Simulation summary

SevenNet-0 (machine-learned potential) gives Li substituting for Mg (Li_Mg) in cadmium dolomite (MgCdC2O6) (sublattice concentration 1/4) a substitution energy E_sub of 2.81 eV.
PBEsol predicts that a (110) film of AlP (about 10 Å thick, with N for the outermost P) has an ionization potential (IP) of 4.80 eV.
LDA gives SnSi7 [P3m1] a DOS within ~0.4 eV of EF of 0.096 states/eV per atom.
PBEsol predicts that the (0001) surface of Mn3Sn [P6_3/mmc] (4.2 Å thick film) has a DOS within ~0.2 eV of EF of 1.384 states/eV per atom, a near-EF spin polarization of 13.44 % and a max. atomic spin moment ms of 2.686 Bohr magnetons.
r2SCAN gives ZrVSe2Te2 [Pm] a DOS within ~0.2 eV of EF of 0.370 states/eV per atom, a near-EF spin polarization of 52.84 % and a max. atomic spin moment ms of 1.657 Bohr magnetons.
r2SCAN predicts that ordered Si0.25Ge0.75O2 [C2] has a computed VBM–CBM gap of 4.58 eV.
AM05 predicts that PdCu5 [C2/m] (remark: doubtful: it includes the strain energy of another functional's geometry) has a formation energy from the elements of -0.03 eV/atom.
PBEsol gives the (11-20) surface of GaVC2 [P6_3mc] (4.9 Å thick film) a surface formation energy of 1.97 J m⁻².
PBEsol predicts that the (100) surface of gamma''-Ni3Nb [I4/mmm] (7.3 Å film) (remark: doubtful: it includes the strain energy of another functional's geometry) has a surface formation energy of 2.85 J m⁻².
PBE+D3(BJ) gives the (11-20) surface of Ga3PAsSb [P3m1] (6.1 Å thick film) a computed VBM–CBM gap of 0.24 eV.
MACE-MPA-0 (machine-learned potential) gives a neutral As vacancy (next to 1 Al and 3 Ga) in Ga4AlAs5 [Imm2] (30-atom cell, from the pure elements) a formation energy E_f of 2.83 eV.
PBEsol predicts that the (11-20) surface of B2CS [R3m] (4.3 Å thick film) has a mean nearest-neighbour (NN) spacing of 1.625 Å, a film thickness t from the outermost nuclear positions of 3.312 Å and a shortest interatomic distance of 1.485 Å.
LDA predicts that a 2D form of ordered GaSe0.5S0.5 [R3m] (layer count 3) has a cleavage energy of 0.16 J m⁻².
PBEsol predicts that Ni substituting for Cu in γ-CuBr [F-43m] (1 in 16) has a lattice parameter along the a axis of 5.601 Å, a mean distance between the dopant and its 4 nearest neighbours of 2.382 Å and a change in cell volume per atom of -0.425 %.
HSE06@PBE predicts that the (0001) surface of phenacite-type germanium nitride (7.7 Å thick film) has an ionization potential (IP) of 6.82 eV.
vdW-DF-C09 predicts that the (001) surface of orthorhombic-I hafnium oxide [Pbca] (5.0 Å thick film) has an ionization potential (IP) of 7.33 eV.
PBE gives Se substituting for Cl (Se_Cl) (next to 1 Ag and 5 Li) in Li4AgCl5 [I4/mmm] (10% Se doping) (remark: doubtful) a net spin magnetic moment per cell of 0.918 Bohr magnetons and a max. atomic spin moment ms of 0.282 Bohr magnetons.
revTPSS gives the (110) surface of zincblende Si0.5Ge0.5 (hydrogen-terminated film, 9.9 Å thick) a computed VBM–CBM gap of 1.08 eV. Experiment gives Si0.5Ge0.5 (alloy, amorphous) an optical gap of 1.43 eV (film, hydrogenated a-Si,Ge:H, about 50 at.% Ge, magnetron sputtered, Tauc plot).
PBE predicts that Ga substituting for Si (Ga_Si) in MnP-type iridium monosilicide (sublattice concentration 1/16) has a substitution energy E_sub of 0.77 eV.
PBE gives In2Al2P3As [Pmm2] a lattice parameter along the a axis of 4.090 Å, a lattice parameter b of 8.156 Å, a lattice constant c of 5.784 Å, a density ρ of 3.885 g/cc, a mean nearest-neighbour (NN) spacing of 2.457 Å and an average distance from Al to its 4 nearest neighbors of 2.429 Å.
MACE-MPA-0 (machine-learned potential) gives Fe3CoNi2 [P4/mmm] a C44 of 102.2 GPa.
r2SCAN gives a thin film exposing the (111) face of cobalt disilicide (thickness: approx. 12 Å) a DOS within ~0.2 eV of EF of 0.508 states/eV per atom.
rigid-ion Morse (force field) predicts that Mg4ZrGeO8 [I-4] has a cell volume per atom of 13.3 A^3/atom.
WC gives SrSn3 [Pm-3m] (remark: doubtful) a DOS within ~0.4 eV of EF of 0.454 states/eV per atom.
PBE gives a 2D form of Mo3S4Te2 [Cm] (layer count 2) (remark: doubtful) an ionization potential (IP) of 3.82 eV.
PBEsol gives a neutral Li vacancy defect (Vac_Li) in LiInSnO4 [Pmc2_1] (28 atoms/cell) a net spin magnetic moment per cell of 0.999 Bohr magnetons and a max. atomic spin moment ms of 0.413 Bohr magnetons.
PBE predicts that a neutral O vacancy defect (Vac_O) (next to 1 Ge) in Hf2GeSiO8 [I-4] (supercell size: 24 atoms, reference: pure elements) (remark: doubtful: it includes the strain energy of another functional's geometry) has a formation energy E_f of 3.56 eV.
LDA predicts that ordered Cd0.5Zn0.5Sb2 [F222] (remark: doubtful) has a DOS within ~0.2 eV of EF of 0.053 states/eV per atom.
AM05 predicts that Si4C3Ge [P-43m] (remark: doubtful) has a DOS within ~0.4 eV of EF of 0.131 states/eV per atom.
PBE gives Nb substituting for Ta (Nb_Ta) in HfTaSi [Fmmm] (25% Nb doping) a DOS within ~0.4 eV of EF of 0.538 states/eV per atom.
HSE06@PBE predicts that a 2D form of 2H-tungsten disulfide (layer count 5) has a computed VBM–CBM gap of 1.58 eV. Experimentally, WS2 (2H monolayer, P63/mmc) has an optical gap of 2.04 eV (monolayer, film, 280 K, photoluminescence).
PBEsol predicts that In substituting for Ge in rutile GeO2 [P42/mnm] (6.25% In) has a computed HOMO-LUMO gap of 0.000 eV.